formula & symmetry & case & functional & result & observed \\
\hline
CuIr & P4/mmm & (1,1) superlattice & PBE & mass density 15.80 g/cm3; mean nearest-neighbor separation 2.663 Å; lattice parameter a 2.679 Å; lattice parameter c 3.745 Å; mean interatomic distance between iridium and its 12 nearest neighbouring atoms 2.668 Å; mean interatomic distance between copper and its 12 nearest neighbouring atoms 2.668 Å & - \\
Hg2SSe2TeZn2 & R3m & (2,2) superlattice & PBEsol & mass density 6.779 g/cm3; mean nearest-neighbor separation 2.493 Å; lattice parameter a 4.173 Å; lattice parameter c 82.81 Å; mean interatomic distance between sulfur and its 4 nearest neighbouring atoms 2.496 Å; mean interatomic distance between tellurium and its 4 nearest neighbouring atoms 2.721 Å & - \\
Ba2F2BrCl & P4mm & 1 + 1 superlattice & PBEsol & mass density 5.039 g/cm3; mean nearest-neighbor separation 2.845 Å; lattice parameter a 4.398 Å; lattice parameter c 7.293 Å; mean interatomic distance between chlorine and its 9 nearest neighbouring atoms 3.323 Å; mean interatomic distance between bromine and its 9 nearest neighbouring atoms 3.346 Å & - \\
AlGaIn2O6 & R3 & (2,2) superlattice & PBE & mass density 6.352 g/cm3; mean nearest-neighbor separation 1.977 Å; lattice parameter a 5.264 Å; lattice parameter c 27.61 Å; mean interatomic distance between aluminum and its 6 nearest neighbouring atoms 1.976 Å; mean interatomic distance between gallium and its 6 nearest neighbouring atoms 2.040 Å & - \\
Br3Cl3HfZr & P31m & (1,1) superlattice & PBE+D3(BJ) & mass density 4.481 g/cm3; mean nearest-neighbor separation 2.580 Å; lattice parameter a 6.587 Å; lattice parameter c 6.074 Å; mean interatomic distance between zirconium and its 8 nearest neighbouring atoms 2.726 Å; mean interatomic distance between hafnium and its 8 nearest neighbouring atoms 2.705 Å & - \\
Ga2AsP & P-4m2 & 2 + 2 superlattice & r2SCAN & mass density 4.746 g/cm3; mean nearest-neighbor separation 2.399 Å; lattice parameter a 3.930 Å; lattice parameter c 11.11 Å; mean interatomic distance between phosphorus and its 4 nearest neighbouring atoms 2.379 Å; mean interatomic distance between arsenic and its 4 nearest neighbouring atoms 2.435 Å & - \\
CdHg2PbSe4 & P3m1 & (2,2) superlattice & PBEsol & mass density 6.950 g/cm3; mean nearest-neighbor separation 2.682 Å; lattice parameter a 4.354 Å; lattice parameter c 30.17 Å; mean interatomic distance between cadmium and its 4 nearest neighbouring atoms 2.648 Å; mean interatomic distance between lead and its 4 nearest neighbouring atoms 2.937 Å & - \\
CoFePSSb2 & Pm & (2,2) superlattice & PBEsol & mass density 7.205 g/cm3; mean nearest-neighbor separation 2.313 Å; lattice parameter a 5.033 Å; unit-cell parameter b 3.269 Å; lattice parameter c 11.80 Å; conventional unit cell angle β 90.47 ° & - \\
In6N2P2SbAs & P3m1 & 2 + 2 superlattice & PBE & mass density 5.481 g/cm3; mean nearest-neighbor separation 2.411 Å; lattice parameter a 4.066 Å; lattice parameter c 41.28 Å; mean interatomic distance between arsenic and its 4 nearest neighbouring atoms 2.615 Å & - \\
4H-zinc(II) selenide & - & - & PBEsol & mass density 5.348 g/cm3; mean nearest-neighbor separation 2.440 Å; lattice parameter a 3.983 Å; lattice parameter c 13.05 Å; mean interatomic distance between selenium and its 4 nearest neighbouring atoms 2.442 Å & ZnSe (cubic, F-43m): density 5.264 g/cm³ (single crystal, 300 K) \\
AlCo4Fe2Zn & P4/mmm & (2,2) superlattice & PBEsol & mass density 8.233 g/cm3; mean nearest-neighbor separation 2.423 Å; lattice parameter a 3.945 Å; lattice parameter c 11.40 Å; mean interatomic distance between aluminum and its 8 nearest neighbouring atoms 2.425 Å; mean interatomic distance between zinc and its 8 nearest neighbouring atoms 2.442 Å & - \\
HfZrS4 & P-3m1 & 2 + 2 superlattice & PBE+D3(BJ) & mass density 5.088 g/cm3; mean nearest-neighbor separation 2.546 Å; lattice parameter a 3.616 Å; lattice parameter c 22.94 Å; mean interatomic distance between zirconium and its 6 nearest neighbouring atoms 2.553 Å; mean interatomic distance between hafnium and its 6 nearest neighbouring atoms 2.540 Å & - \\
HgMg2Pt2Si2Tl & P3m1 & (2,2) superlattice & PBE & mass density 8.967 g/cm3; mean nearest-neighbor separation 2.675 Å; lattice parameter a 4.198 Å; lattice parameter c 21.83 Å; mean interatomic distance between mercury and its 11 nearest neighbouring atoms 2.960 Å; mean interatomic distance between thallium and its 11 nearest neighbouring atoms 3.434 Å & - \\
Ta2Mo2CN & P2/m & - & r2SCAN & mass density 12.34 g/cm3; mean nearest-neighbor separation 2.133 Å; lattice parameter a 4.755 Å; unit-cell parameter b 3.070 Å; lattice parameter c 5.344 Å; conventional unit cell angle β 90.13 ° & - \\
ordered Al0.5Ga0.5P & P-4m2 & (2,2) superlattice & PBE & mass density 3.151 g/cm3; mean nearest-neighbor separation 2.384 Å; lattice parameter a 3.899 Å; lattice parameter c 11.00 Å; mean interatomic distance between gallium and its 4 nearest neighbouring atoms 2.388 Å; mean interatomic distance between aluminum and its 4 nearest neighbouring atoms 2.383 Å & - \\
FeMnNiPd & Pmmm & - & PBEsol & mass density 9.235 g/cm3; mean nearest-neighbor separation 2.580 Å; lattice parameter a 3.611 Å; unit-cell parameter b 3.686 Å; lattice parameter c 3.727 Å; mean interatomic distance between manganese and its 12 nearest neighbouring atoms 2.599 Å & - \\
ordered Al0.5Ga0.5Sb & P3m1 & (1,1) superlattice & r2SCAN & mass density 4.835 g/cm3; mean nearest-neighbor separation 2.664 Å; lattice parameter a 4.341 Å; lattice parameter c 7.161 Å; mean interatomic distance between gallium and its 4 nearest neighbouring atoms 2.664 Å; mean interatomic distance between aluminum and its 4 nearest neighbouring atoms 2.670 Å & - \\
PtSTe & P3m1 & - & PBE+D3(BJ) & mass density 9.765 g/cm3; mean nearest-neighbor separation 2.543 Å; lattice parameter a 3.838 Å; lattice parameter c 4.730 Å; mean interatomic distance between sulfur and its 3 nearest neighbouring atoms 2.498 Å & - \\
InGaSb2 & P3m1 & 2 + 2 superlattice & PBEsol & mass density 5.657 g/cm3; mean nearest-neighbor separation 2.710 Å; lattice parameter a 4.451 Å; lattice parameter c 14.65 Å; mean interatomic distance between gallium and its 4 nearest neighbouring atoms 2.687 Å; mean interatomic distance between indium and its 4 nearest neighbouring atoms 2.781 Å & - \\
CNNbZr & Pmm2 & (4,4) superlattice & PBE & mass density 7.404 g/cm3; mean nearest-neighbor separation 2.256 Å; lattice parameter a 3.219 Å; unit-cell parameter b 4.536 Å; lattice parameter c 12.91 Å; mean interatomic distance between nitrogen and its 6 nearest neighbouring atoms 2.278 Å & - \\
omeiite (As2Os) & Pnnm & - & PBEsol & mass density 11.16 g/cm3; mean nearest-neighbor separation 2.442 Å; lattice parameter a 5.428 Å; unit-cell parameter b 6.194 Å; lattice parameter c 3.010 Å; mean interatomic distance between arsenic and its 4 nearest neighbouring atoms 2.476 Å & density 11.19 g/cm³ (marcasite, from X-ray cell), a = 5.406, b = 6.175, c = 2.994 Å (298 K, diffraction, on the paper's own axes) \\
BaNiPdAs2 & P2/m & 2 + 2 superlattice & PBEsol & mass density 7.343 g/cm3; mean nearest-neighbor separation 2.591 Å; lattice parameter a 4.284 Å; unit-cell parameter b 4.230 Å; lattice parameter c 22.57 Å; conventional unit cell angle β 90.23 ° & - \\
AlAs3Ga2InSb & R3m & (2,2) superlattice & PBE & mass density 4.866 g/cm3; mean nearest-neighbor separation 2.546 Å; lattice parameter a 4.223 Å; lattice parameter c 83.20 Å; mean interatomic distance between indium and its 4 nearest neighbouring atoms 2.685 Å; mean interatomic distance between aluminum and its 4 nearest neighbouring atoms 2.564 Å & - \\
wurtzite aluminium nitride & - & - & PBEsol & mass density 3.253 g/cm3; mean nearest-neighbor separation 1.891 Å; lattice parameter a 3.114 Å; lattice parameter c 4.984 Å; mean interatomic distance between aluminum and its 4 nearest neighbouring atoms 1.894 Å & density 3.2 g/cm³ (wurtzite, technical-grade ceramic, approximate guide value), a = 3.112, c = 4.98 Å \\